First-principles data

Q: What does DFT-r2SCAN give for Al2Mg15N2 (space group P3m1) (wavelength: 800, thickness: 10)?
A: The plasma energy (minimum over polarisation directions) is 0.16 eV, the middle principal plasma frequency normalised by the highest is 1, the reflectance at 800 nm is 90 %, the plasmonic figure of merit −ε′/ε″ at 800 nm is 2.39, the CIE 1976 lightness (L*) is 96 and the a* (+ red, − green) is 0.00.

Task: estimate the r²SCAN+rVV10, from the optical spectrum result for K3C4S (space group R-3m).
Answer: Drude plasma frequency 2.49 eV

Task: estimate the a photodiode's simulation (drift-diffusion, with G0W0's gap, HSE06's carriers and r²SCAN's spectrum) result for AlGaHgGeAs4 (space group I-4) (wavelength: 940, thickness: 600, diameter: 5, bias: 1.2, gap: G0W0, bands: hse06).
Answer: bandwidth (BW) as a photodiode 70.02 GHz, quantum efficiency under 940 nm illumination 83 %, bandwidth × quantum efficiency 58.38 GHz and saturation photocurrent per unit area 26201.2 A/cm²

Q: What does DFT-r2SCAN give for BiSnCs (space group Pnma) (temperature: 300)?
A: The largest eigenvalue of κ_lat (r2SCAN, phonon BTE, T = 300 K) is 0.16 W/mK, the lattice contribution to the thermal conductivity at 300 K (directional average, single isotope per element, r2SCAN + BTE) is 0.14 W/mK, the four-phonon scattering rate of heat-carrying phonons normalized to their total rate at 300 K (Boltzmann equation, r2SCAN functional) is 16.0 %, the Λ at κ_cum/κ_L = 0.5 (r2SCAN phonon BTE, 300 K) is 11.2 nm, the κ_ph,a (300 K, r2SCAN BTE) is 0.12 W/mK and the phonon thermal conductivity along b at 300 K from r²SCAN Boltzmann transport calculations is 0.16 W/mK.

Q: What does DFT-r2SCAN give for VTi2MgLiC2O3 (space group R3m) (spin-orbit: if heavy)?
A: The phonon-limited resistivity along the most conductive direction at 300 K is 51.65 μΩ cm, the resistivity anisotropy ρ_max/ρ_min is 407.73, the r2SCAN Ziman electron-phonon resistivity at 77 K, SOC-corrected where applicable is 5.49 μΩ cm, the d ln ρ_e-ph/dT at T = 300 K (r2SCAN, SOC-corrected where applicable) is 0.443 % per K, the Drude relaxation time at 300 K (r2SCAN, with any spin-orbit correction) is 9.2 fs and the plasma frequency (r2SCAN, with any SOC correction) is 2.62 eV.

Task: estimate the DFT-r2SCAN result for VTbB4 (space group Pbam).
Answer: volume 10.1 Å^3/atom

Task: estimate the DFT-r2SCAN result for RhSrGeH (space group P4/mmm).
Answer: formation energy per atom -0.77 eV per atom

Q: What does DFT-r2SCAN give for Nb3Ta5Al8Na16O40 (space group P1)?
A: The magnetic moment per atom is 0.00 Bohr magnetons per atom.

Task: estimate the DFT-PBEsol result for B2 rhodium aluminide.
Answer: computed band gap 0.00 eV

Q: What does DFT-r2SCAN give for perovskite calcium iridate?
A: The volume is 11.4 Å^3/atom.
In the lab, CaIrO3 (Cmcm) shows a volume of 11.31 Å³/atom (293 K, diffraction).

Q: What does DFT-r2SCAN give for InGeSe (space group R-3m)?
A: The B_0 is 24 GPa.

Task: estimate the HSE06 with spin-orbit coupling where it matters, averaged at 300 K result for MgAs2Cl2 (space group P-3m1).
Answer: ⟨m_h*⟩ (HSE06) 0.35 m_0